Crystal, Space group, Case, Method, Remark, Result, measured
CaN6, "Fddd, No. 70", -, B1WC, -, computed band-gap energy 4.72 eV, -
RuRhAlSi, F-43m, "neutral Ru-on-Al antisite, 32-atom cell, from the pure elements", DFT (r2SCAN), -, formation energy 3.48 eV, -
NbRu2Ta3, "Amm2, No. 38", -, DFT-LDA, -, average volume per atom 15.9 Å³/atom, -
Sn5S6Se4, P3m1, "neutral Sn vacancy (site 2 of 5), 45-atom cell", HSE06+D3(BJ), -, computed max. energy gap near EF 0.201 eV; computed electronic gap between occupied and empty levels 0.201 eV, "undoped SnS1.2Se0.8 (alloy, P-3m1): optical gap = 1.71 eV (300 K, piezoreflectance)"
LiNiPO4, Cmcm, "Ge substituting for P, 1 in 6", mBEEF, -, net spin magnetization integrated over the cell 11 μB; maximum spin magnetic moment on a single atom 1.662 μB, -
CdHgTe4Zn2, "Pm, No. 6", -, DFT (PBEsol), -, arithmetic mean of the Voigt and Reuss shear moduli 17.50 GPa; Hill Young's modulus EH 46.44 GPa; isotropic Poisson ratio (VRH) 0.327; isotropic aggregate VP 3.268 km/s; aggregate shear-wave velocity VS 1.657 km/s; elastic-constant Debye temperature TD 175.9 K, -
NaPoSe2, "I41/amd, No. 141", -, DFT (r2SCAN), -, average volume per atom 27.1 Å³/atom, -
Cu2GaHf2InPd2, "P-4m2, No. 115", "neutral vacancy on the Hf sublattice (14-fold site), calculated in a cell of 32 atoms", r2SCAN+SOC, -, density of states within about 0.4 eV of the Fermi energy 0.406 states/eV per atom, -
Pd2AgZn, Fm-3m, "neutral Ag-on-Pd antisite, 32-atom cell, from the pure elements", DFT (PBEsol), -, formation energy 0.68 eV, -
Nb2Rh3Ta, "P4/mmm, No. 123", "substitutional Hf impurity at the Ta site, on 1 of 4 sublattice sites", OFR2, doubtful: it includes the strain energy of another functional's geometry, substitution energy -0.26 eV, -
CSi4(11-20), "R-3m, No. 166", thickness t = 5.2 Å, vdW-DF3-opt2, -, density of states within about 0.2 eV of the Fermi energy 0.193 states/eV per atom, -
AgAuAl2O4, P-6m2, "neutral Ag-on-Al antisite, 32-atom cell", DFT (r2SCAN), -, average nearest-neighbor outward relaxation at the defect site 0.184 Å; greatest distance moved by any host atom 0.195 Å, -
Cu2NiZn3(10-10), "P-3m1, No. 164", thickness t = 7.1 Å, DFT (r2SCAN), -, computed band-gap energy 0.00 eV, -
LaAuO, R-3m, "(11-20) surface, 4.1 Å film", DFT (PBEsol), -, electron affinity 2.72 eV, -
CsEuS2(11-20), "R-3m, No. 166", thickness t = 4.1 Å, DFT (PBEsol), -, ionization energy 4.31 eV, -
Fe4Ni3Pt, "P4/mmm, No. 123", "neutral Ni antisite on the Fe site, 32-atom simulation cell, with respect to the elemental phases", PET-OMat-S (machine-learned potential), -, formation energy 0.03 eV, -
Al18Ni3Ta2Ti, "C2, No. 5", -, EAM (force field), -, average volume per atom 16.0 Å³/atom, -
Mo4NbW2, "Fmmm, No. 69", -, DFT (r2SCAN), -, density of states within about 0.2 eV of the Fermi energy 0.441 states/eV per atom, -
FeNiPt5, "Imm2, No. 44", -, DFT (r2SCAN), -, net magnetic moment μ 0.83 μB per atom, -
HfRh6Sn, P4/mmm, "Pb substituting for Sn, 1 in 4", PET-OMat-S (machine-learned potential), -, substitution energy 1.32 eV, -
PtSc3Si2Zn3(10-10), "P-62m, No. 189", thickness t = 22.5 Å, HSE12s, -, workfunction 3.34 eV, -
FeIr2Ti3(101), "P4/mmm, No. 123", thickness t = 5.6 Å, hybrid DFT (HSE06), -, computed band-gap energy 0.00 eV, -
Ta3W2Ru, P4/mmm, -, HSEsol, -, density of states within about 0.2 eV of the Fermi energy 0.382 states/eV per atom, -
BaCo2Si2, -, "thin film exposing the (101) face, thickness: approx. 11 Å, indexing: ordered cell, substitution: Ge for outermost Si", PBEsol+DMFT, -, maximum long-time d-shell magnetic moment in the paramagnetic phase 0.403 μB; largest unscreened (instantaneous) d-shell local moment 1.398 μB; ratio of the quasiparticle effective mass to the band mass 1.380, -
Hf3Te2, "I4/mmm, No. 139", "substitutional Fe impurity at the Hf site (13-fold site), on 1 of 15 sublattice sites", PET-OMat-S (machine-learned potential), doubtful: it includes the strain energy of another functional's geometry, substitution energy 1.63 eV, -
La2Pt3Si4V, "P-4m2, No. 115", "substitutional Zn impurity at the Si site (site 2 of 3), on 1 of 16 sublattice sites", HSEsol, doubtful, net spin magnetization integrated over the cell 10.25 μB, -
Ca2MnN3, P-1, -, DFT (PBEsol), -, net magnetic moment μ 0.01 μB per atom, -
Fe3Ni2Pt4(100), "C2/m, No. 12", thickness t = 7.8 Å, hybrid DFT (HSE06), doubtful: it includes the strain energy of another functional's geometry, surface formation energy 1.87 J m-2, -
Pb2SeSn2Te3, "Cm, No. 8", -, SOGGA11, -, electron band mass 0.19 m₀, -
CSc2(11-20), "P-3m1, No. 164", thickness t = 8.2 Å, DFT (PBEsol), -, density of states within about 0.2 eV of the Fermi energy 0.835 states/eV per atom, -
SrAgBi, F-43m, "(110) surface, 10.0 Å film", DFT (r2SCAN), -, ionization energy 3.81 eV, -
As4CdMgSn2, "I-4, No. 82", -, hybrid DFT (HSE06), -, computed max. energy gap near EF 0.865 eV; computed electronic gap between occupied and empty levels 0.865 eV, -